With HSE06+D3(BJ), we obtain for HgZn3Se2Te2 (space group P3m1) (-3% biaxial strain in the (0001) plane) a calculated band gap of 0.2 eV.
With DFT (r2SCAN), we obtain for BiInAg (space group Imm2) (+2% strain along the [010] axis, no transverse cell relaxation) a calculated band gap of 0.0 eV.
With DFT (r2SCAN), we obtain for MgZnO2 (space group Cmmm) (-0.8% biaxial strain in the (001) plane) a calculated band gap of 2.6 eV. As measured, MgZnO2 (alloy, P63mc) has a band gap of 4.5 eV (film).
Calculations on PbB2GeO6 (space group R-3) with HSE06@PBE yield a calculated band gap of 5.1 eV.
Calculations on Al2GaInN4 (space group Cm) with AM05 yield a calculated band gap of 1.8 eV.
With hybrid DFT (HSE06), we obtain for KCuSeO6 (space group P312) (at 12 GPa) a calculated band gap of 1.8 eV.
Calculations on beta-AuSe (C2/m configuration 1 prior to optimization) with PBE+D4 yield a calculated band gap of 0.0 eV. Measurements on it find a band gap of 0.7 eV (β, bulk).
Calculations on nickeline (NiAs) (space group P63/mmc) (+2% biaxial strain in the (10-10) plane, other dimensions held) with DFT (PBE) yield a calculated band gap of 0.0 eV. Experimentally, unstrained NiAs (niccolite, P63/mmc) has a band gap of 0 eV (metallic, no gap).
Calculations on Ge2STe (space group Pm) (+1.6% (100) biaxial strain, out-of-plane dimension fixed) with DFT (PBE) yield a calculated band gap of 0.4 eV.
With HSE06@PBE, we obtain for GaInN2 (space group P-4m2) a calculated band gap of 1.5 eV. Experiment gives In0.5Ga0.5N (alloy, wurtzite, P63mc) a band gap of 1.75 eV (film, 295 K, optical absorption).
Calculations on Ti3SrCa2O9 (space group Amm2) (uniaxial strain ∥ [100]: -4.5%) with DFT (PBE) yield a calculated band gap of 2.4 eV.
Calculations on a two-dimensional (2D) nanosheet of MoNbS4 (ε_biax = +1% in plane) with MS2 yield a calculated band gap of 0.0 eV.